Simulation summary

DFT-PBEsol run on Co₂Pd₂Cu₃ [Imm2, #44], +2% uniaxial strain along [100] finished: a = 2.667 Å, unit-cell parameter b = 3.535 Å, c = 18.14 Å, mass per unit volume = 10.12 g/cm^3, mean NN distance = 2.528 Å, min. Pd–1NN distance = 2.551 Å
DFT-HSE06 run on BaBi₂Al₂O₇ [R32, #155], -1% uniaxial strain along [0001] finished: a = 5.534 Å, c = 24.02 Å, mass per unit volume = 5.640 g/cm^3, mean NN distance = 1.889 Å, min. Al–1NN distance = 1.735 Å, longest Al–X distance (X = first-shell neighbor) = 1.765 Å
DFT-r2SCAN run on V₄Cr [R-3m, #166], -1% uniaxial strain along [0001] finished: a = 4.178 Å, c = 12.71 Å, mass per unit volume = 6.632 g/cm^3, mean NN distance = 2.495 Å, min. V–1NN distance = 2.464 Å, longest V–X distance (X = first-shell neighbor) = 2.929 Å
DFT-r2SCAN run on CaRuPb₂O₆ [R-3, #148], R-3 order with 57% unlike pairs finished: a = 5.936 Å, c = 13.55 Å, mass per unit volume = 7.852 g/cm^3, mean NN distance = 2.075 Å
DFT-r2SCAN run on tetraindium tritelluride (In₄Te₃) [Pnnm, #58] finished: a = 12.99 Å, unit-cell parameter b = 16.00 Å, c = 4.472 Å, mass per unit volume = 6.018 g/cm^3, mean NN distance = 2.888 Å, min. In–1NN distance = 2.801 Å [expt.: a = 12.749 Å (single crystal, single-crystal X-ray diffraction, on the paper's own axes)]
DFT-r2SCAN run on InSc₂Al₄N₇ [R3m, #160] finished: a = 3.243 Å, c = 56.60 Å, mass per unit volume = 3.970 g/cm^3, mean NN distance = 1.941 Å, min. Sc–1NN distance = 2.045 Å, longest Sc–X distance (X = first-shell neighbor) = 2.137 Å
DFT-r2SCAN run on Mg3GaSn4 [Pmmm], -0.5% biaxial strain in the (001) plane finished: a = 4.289 Å, unit-cell parameter b = 4.480 Å, c = 9.618 Å, mass per unit volume = 5.548 g/cm^3, mean NN distance = 3.102 Å, min. Ga–1NN distance = 3.101 Å
DFT-HSE06 run on Al₂TaPO₈ [Cmmm, #65], at 6 GPa finished: a = 6.069 Å, unit-cell parameter b = 6.157 Å, c = 5.698 Å, mass per unit volume = 6.144 g/cm^3, mean NN distance = 1.781 Å, mean Al-site bond distance (CN = 6) = 1.892 Å
r2SCAN+D3(BJ) run on Mo₃Se₂Te₄ [P3m1, #156] finished: a = 3.453 Å, c = 21.27 Å, mass per unit volume = 7.227 g/cm^3, mean NN distance = 2.657 Å
DFT-r2SCAN run on TaCo [Pm-3m, #221] (remark: not the ground state) finished: a = 3.072 Å, mass per unit volume = 13.74 g/cm^3, mean NN distance = 2.661 Å
HSE06+D3 run on C₄H₉N₅ [C2/c, #15], -1% biaxial strain in the (001) plane finished: a = 15.86 Å, unit-cell parameter b = 6.040 Å, c = 12.81 Å, mass per unit volume = 1.387 g/cm^3, mean NN distance = 1.150 Å, min. H–1NN distance = 1.065 Å
DFT-PBEsol run on La₂Pt₄GaAl₃ [P-4m2, #115] finished: a = 4.303 Å, c = 10.31 Å, mass per unit volume = 10.52 g/cm^3, mean NN distance = 2.656 Å
DFT-r2SCAN run on Sc₄Pt₂PdNi [R-3m, #166], at 8 GPa finished: a = 4.530 Å, c = 22.18 Å, mass per unit volume = 9.290 g/cm^3, mean NN distance = 2.731 Å, min. Sc–1NN distance = 2.719 Å, longest Sc–X distance (X = first-shell neighbor) = 3.200 Å
HSE06+D3 run on ScSbSe₃ [P2₁/m, #11], +1.6% biaxial strain in the (001) plane finished: a = 7.100 Å, unit-cell parameter b = 3.942 Å, c = 9.662 Å, mass per unit volume = 4.957 g/cm^3, mean NN distance = 2.671 Å, min. Sc–1NN distance = 2.694 Å
HSE06+D3 run on CTe2 [Pbcn], -1.2% biaxial strain in the (001) plane finished: a = 6.539 Å, unit-cell parameter b = 8.482 Å, c = 8.234 Å, mass per unit volume = 3.886 g/cm^3, mean NN distance = 1.896 Å, min. Te–1NN distance = 1.896 Å
DFT-r2SCAN run on Sc2S2Se [Immm] finished: a = 3.767 Å, unit-cell parameter b = 5.120 Å, c = 11.87 Å, mass per unit volume = 3.381 g/cm^3, mean NN distance = 2.594 Å
DFT-r2SCAN run on Pd6AlSb [Amm2] finished: a = 7.872 Å, unit-cell parameter b = 5.582 Å, c = 16.77 Å, mass per unit volume = 10.65 g/cm^3, mean NN distance = 2.731 Å
r2SCAN+D3(BJ) run on TiVPtS6 [Cm], -1% biaxial strain in the (010) plane finished: a = 12.72 Å, unit-cell parameter b = 3.406 Å, c = 7.952 Å, mass per unit volume = 4.900 g/cm^3, mean NN distance = 2.340 Å, min. Ti–1NN distance = 2.344 Å
DFT-r2SCAN run on Zr2RuPt3Si4 [P-4m2], at 20 GPa finished: a = 3.805 Å, c = 10.17 Å, mass per unit volume = 11.06 g/cm^3, mean NN distance = 2.429 Å, min. Zr–1NN distance = 2.845 Å, longest Zr–X distance (X = first-shell neighbor) = 3.016 Å
DFT-r2SCAN run on In₄GaAlN₃As₃ [Cm, #8], at 10 GPa finished: a = 6.315 Å, unit-cell parameter b = 10.89 Å, c = 6.209 Å, mass per unit volume = 6.398 g/cm^3, mean NN distance = 2.111 Å, min. N–1NN distance = 1.912 Å
DFT-HSE06 run on 2H-ScCuO2 [P63/mmc] finished: a = 3.229 Å, c = 11.40 Å, mass per unit volume = 4.531 g/cm^3, mean NN distance = 1.908 Å, min. Cu–1NN distance = 1.837 Å, longest Cu–X distance (X = first-shell neighbor) = 1.837 Å [expt.: a = 3.217, c = 11.405 Å (200 K, diffraction)]
DFT-r2SCAN run on ScAuIn₅ [P4/mmm, #123], -2% uniaxial strain along [001] finished: a = 4.787 Å, c = 7.115 Å, mass per unit volume = 8.311 g/cm^3, mean NN distance = 2.929 Å, min. Au–1NN distance = 2.851 Å, longest Au–X distance (X = first-shell neighbor) = 2.851 Å
DFT-PBEsol run on Sn₅TeSe₄ [C2/m, #12], at 3 GPa finished: a = 13.86 Å, unit-cell parameter b = 4.190 Å, c = 10.22 Å, mass per unit volume = 6.655 g/cm^3, mean NN distance = 2.922 Å, mean Te-site bond distance (CN = 6) = 3.056 Å
DFT-r2SCAN run on MgAuP [P6₃/mmc, #194], at 4 GPa finished: a = 4.136 Å, c = 7.026 Å, mass per unit volume = 8.049 g/cm^3, mean NN distance = 2.580 Å, min. Au–1NN distance = 2.388 Å, longest Au–X distance (X = first-shell neighbor) = 2.388 Å
r2SCAN+D3(BJ) run on WSnS₄ [Pmmn, #59] finished: a = 3.362 Å, unit-cell parameter b = 11.93 Å, c = 6.236 Å, mass per unit volume = 5.718 g/cm^3, mean NN distance = 2.443 Å
DFT-r2SCAN run on W₃MoGe₂Si₆ [Pm, #6], +1% uniaxial strain along [010] finished: a = 4.557 Å, unit-cell parameter b = 4.627 Å, c = 7.923 Å, mass per unit volume = 9.553 g/cm^3, mean NN distance = 2.588 Å, min. Mo–1NN distance = 2.595 Å
DFT-r2SCAN run on Ta₇Ni₆ [R-3m, #166] finished: a = 4.897 Å, c = 26.76 Å, mass per unit volume = 14.51 g/cm^3, mean NN distance = 2.555 Å
DFT-PBEsol run on Hf₆TiMnPd₄ [I4mm, #107] (remark: not the ground state) finished: a = 4.565 Å, c = 20.44 Å, mass per unit volume = 12.47 g/cm^3, mean NN distance = 2.773 Å, min. Ti–1NN distance = 2.658 Å, longest Ti–X distance (X = first-shell neighbor) = 3.384 Å
DFT-r2SCAN run on Au₅Zn [P-62m, #189], -1.5% uniaxial strain along [0001] finished: a = 5.017 Å, c = 4.683 Å, mass per unit volume = 17.09 g/cm^3, mean NN distance = 2.853 Å, min. Au–1NN distance = 2.828 Å, longest Au–X distance (X = first-shell neighbor) = 2.931 Å
DFT-r2SCAN run on barium indate (Ba₂In₂O₅) [Ima2, #46], +2% uniaxial strain along [010] finished: a = 16.54 Å, unit-cell parameter b = 6.268 Å, c = 5.976 Å, mass per unit volume = 6.266 g/cm^3, mean NN distance = 2.224 Å, min. Ba–1NN distance = 2.648 Å [expt.: Ba2In2O5 (Ima2): a = 16.754, b = 6.105, c = 5.973 Å (diffraction, on the paper's own axes)]
DFT-r2SCAN run on Mg₄CdTe₅ [P3m1, #156] finished: a = 4.586 Å, c = 37.39 Å, mass per unit volume = 4.135 g/cm^3, mean NN distance = 2.803 Å
DFT-r2SCAN run on Ti2GaC MAX phase [P63/mmc], -1.2% uniaxial strain along [0001] finished: a = 3.078 Å, c = 13.20 Å, mass per unit volume = 5.442 g/cm^3, mean NN distance = 2.282 Å, min. Ga–1NN distance = 2.799 Å, longest Ga–X distance (X = first-shell neighbor) = 3.078 Å [expt.: unstrained Ti2GaC (MAX phase, P63/mmc): a = 3.07, c = 13.52 Å]